Computed values

crystal; space group; system; measured; method; remark; result
Ag4Mg3Sc; P4/mmm; -; -; r²SCAN+D3(BJ)-ATM; -; enthalpy of formation -0.22 eV per atom
AuInSb2; Pmm2; -; -; PET-OMAD-S (machine-learned potential); -; bulk elastic modulus 69 GPa
NbRu6Ta3; Amm2; -; -; r2SCAN; -; calculated band gap 0.00 eV
Be5MgS2Te4; P3m1; -; -; HSE06; without LO-TO splitting; ω_max(Γ) 618 1/cm
B3V; R-3m; -; -; HSE03; -; near-Fermi-level density of states (DOS, window half-width ≈ 0.2 eV) 0.273 states/eV per atom
As2CdRb2Zn; P-6m2; -; -; HSE06; -; CBM effective mass 0.06 m0
O3PtSi; C2/m; -; -; SCAN+rVV10; doubtful; reciprocal of the direction-averaged inverse hole effective mass 2.541 m0
Fe2NiRu5; I4/mmm; -; -; PET-OMat-S (machine-learned potential); -; minimum optical phonon frequency ω_min at the Γ point (imaginary modes negative) 119.4 1/cm
HfTaIn4; P4/mmm; -; -; r²SCAN+SOC; -; "near-Fermi-level density of states (DOS, window half-width ≈ 0.4 eV) 0.449 states/eV per atom; mixing enthalpy with respect to P4/mmm HfIn2 and P4/mmm TaIn2 -5.250 meV atom⁻¹"
Cu2HgSeSiTe3; Cm; -2.4% uniaxial strain along [100]; -; HSE06; -; cell volume per atom 26.5 A^3/atom
Al2As2Ga2PSb; P2; -; -; r²SCAN+SOC; -; CBM effective mass 0.14 m0
Al4Pt2Ru; R-3m; -2% uniaxial strain along [0001]; -; LDA; -; calculated band gap 0.00 eV
MnGaGe; P4/nmm; -; saturation moment per atom 0.553 μB (Cu2Sb type); HISS; -; magnetic moment per atom 1.35 μ_B/atom
HgSn8Zn3; Pm-3m; -; -; MACE-MPA-0 (machine-learned potential); -; cell volume per atom 26.8 A^3/atom
GaLi2; Cmcm; -; a = 4.562, b = 9.542, c = 4.364 Å (X-ray diffraction, on the paper's own axes); PBEsol; doubtful; "unit cell dimension a 4.478 Å; b 9.317 Å; lattice constant c 4.303 Å; avg. NN distance r_NN 2.627 Å"
NaHTe; P21/m; -; -; r²SCAN50+SOC; -; calculated band gap 4.98 eV